{"formula": "rhombohedral TiRuO₃", "sg": "No. 161", "xc": "rSCAN", "calculated lowest direct band-gap energy E_dir [eV]": 0.461}
{"formula": "α-Si₃N₄", "sg": "No. 159", "case": "(11-20) in-plane biaxial strain of +3%", "experiment": "unstrained Si3N4 (P31c): optical gap 5.6 eV (powder, diffuse reflectance edge)", "xc": "HSE06@PBE", "calculated band gap Eg [eV]": 6.01}
{"formula": "monoclinic CuCo₂AlO₄", "sg": "No. 12", "case": "(001) in-plane biaxial strain of +1%", "xc": "DFT-PBE", "DOS within ~0.2 eV of EF [states/eV per atom]": 0.349, "E_strain [meV per atom]": 2.014, "average in-plane normal stress (+ tensile, − compressive) [GPa]": 3.319}
{"formula": "MgZnO2", "sg": "Pmc21", "xc": "DFT (LDA)", "formation energy [eV atom⁻¹]": -2.38}